formula & symmetry & system & functional & remark & result & expt. \\
\hline
Cs2SnBiAs & C2/m & - & r2SCAN & - & volume 45.3 Å3/atom & - \\
Cs2SnP2 & Ibam & - & r2SCAN & - & magnetic moment per atom 0.00 μB per atom & - \\
ScOs2Sb & Fm-3m & - & r2SCAN & - & E_f -0.21 eV atom⁻¹ & - \\
CsCl-type CuBe & - & - & linear response in PBEsol & - & electron-phonon coupling constant 0.32 & - \\
BaPb2HfO6 & R3 & - & a calculation of effective masses (r²SCAN on HSE06's structure, without spin-orbit coupling) & - & minimum eigenvalue of the hole effective-mass tensor 1.83 m_e; hole effective mass in the heaviest direction 6.33 m_e; splitting between the top two valence bands at the VBM 0.59 eV; minimum vertical separation between the two lowest conduction bands near the CBM (r2SCAN) 2.02 eV; smallest energy separation to the next band among states near the valence band maximum 0.25 eV & - \\
ZrPtGe & Pnma & - & r2SCAN & - & crystal density 11.60 g cm⁻³; ΔE vs. competing phases 58 meV/atom; cohesive energy 6.15 eV atom⁻¹; DOS at the Fermi level 0.07 per eV per atom & - \\
tungstenite (tungsten disulphide) & P6_3/mmc & - & r²SCAN+D4 & - & crystal density 7.53 g cm⁻³; ΔE vs. competing phases -921 meV/atom & density 7.5 g/cm³ (tungstenite, hexagonal, 283 K) \\
BaS2 & C2/c & - & HSE06 & - & calculated band gap Eg 2.71 eV & BaS2 (C2/c): band gap 2.7 eV (film, 295 K, optical transmission) \\
RbBrF6 & R-3m & - & r2SCAN & - & calculated Kane energy parameter of the lowest vertical band-to-band transition 1.02 eV & - \\
LaPuZn2 & P4/mmm & - & r2SCAN & - & maximum local magnetic moment 5.20 Bohr magnetons; magnetic polarization J 0.00 T; magnitude of the spin polarisation P at the Fermi energy 0.0 %; energy of the lowest non-ferromagnetic order relative to the ferromagnetic state -14.2 meV per magnetic atom & - \\
LiGaH4 (lithium tetrahydridogallate) & Cmcm & - & r²SCAN+rVV10 & - & Brillouin figure (n⁷p²/ρv)_max 424.5 10⁻⁹ m² s/kg; pressure coefficient of the mean refractive index 33.68 10⁻³ per GPa; maximum stress-optic coefficient 4.41 per TPa; maximum M2 (longitudinal acoustic mode) 18.5 10⁻¹⁵ s³/kg & - \\
RbAl3Te5 & Cm & - & r²SCAN, of the electrons alone & - & linear birefringence 0.141; n 2.448 & - \\
EuS2 & I4/mcm & - & time-dependent LDA & - & TDDFT principal electron energy-loss peak position 18.0 eV & - \\
La2CuFeO6 & I4/m & - & r²SCAN+U & - & maximum local magnetic moment 3.74 Bohr magnetons; magnetic polarization J 0.30 T; energy of the lowest non-ferromagnetic order relative to the ferromagnetic state 119 meV per magnetic atom & - \\
NaScTe2 & R-3m & temperature: 600, bands: hse06, carriers: electrons, doping: 19 & phonons at Γ and the response to a field (r²SCAN+rVV10) & - & static dielectric constant used in AMSET 16.2; effective polar optical phonon energy ħω_po 28 meV & - \\
Si4OCl4 & Amm2 & - & an independent-particle absorption spectrum (r²SCAN+D4, shifted to HSE06's gap) & by direct transitions alone, 0.44 eV above the indirect gap & optical absorption edge taken at α = 1 μm⁻¹ 2.42 eV & - \\
CsRbPdP2 & Cmcm & - & r²SCAN+rVV10 & - & E_f -0.63 eV atom⁻¹ & - \\
Ti4SnC3 & R-3m & - & phonons alone in PBEsol, at 300 K & - & electron λ_mfp(300 K) 8.6 nm & - \\
Na2MoSe4 & I-42m & - & r2SCAN & - & conduction-band effective mass 0.58 m_e & - \\
ordered Ba0.5Ca0.5Te & R-3m & - & r²SCAN+rVV10 & - & volume 37.3 Å3/atom & - \\
cubic double perovskite Ba2CaMoO6 & - & - & an independent-particle absorption spectrum (r²SCAN+rVV10, shifted to HSE06's gap) & - & birefringence (λ = 589 nm) 0.000; index of refraction at 589 nm 2.23; calculated absorption onset relative to the band gap 0.41 eV & - \\
Ag2IrI6 & R-3 & - & r²SCAN+rVV10 & - & α_sol (flat surface) 77 %; quasi-static Q_LSPR (−ε1/ε2) at 1550 nm 0.17; reflectivity at 1550 nm 34 %; absolute reflectance anisotropy between polarizations at 1550 nm 19 points & - \\
mitrofanovite Pt3Te4 & R-3m & - & rev-vdW-DF2 & - & volume 23.9 Å3/atom & volume 23.21 Å³/atom (diffraction) \\
BaIn2Te4 & Cccm & temperature: 300 & Boltzmann equation in PET-MAD, on a structure that the potential relaxed and DFT didn't & - & average lattice thermal conductivity at 300 K from the Boltzmann transport equation with a machine-learned potential 1.21 W m-1 K-1; largest principal value of the lattice thermal conductivity tensor at 300 K (machine learning interatomic potential, phonon BTE) 1.61 W m-1 K-1; Boltzmann-transport lattice thermal conductivity κl along the poorest-conducting direction at 300 K from a machine-learned force field 1.00 W m-1 K-1; lattice thermal conductivity anisotropy ratio κ_max/κ_min at 300 K (BTE, machine-learned potential) 1.61; directionally averaged lattice thermal conductivity κL of the isotopically pure crystal at 300 K from the phonon BTE with an ML potential 1.21 W m-1 K-1; phonon ⟨Γ/ω⟩ at 300 K (MLIP, BTE) 1.9 % & - \\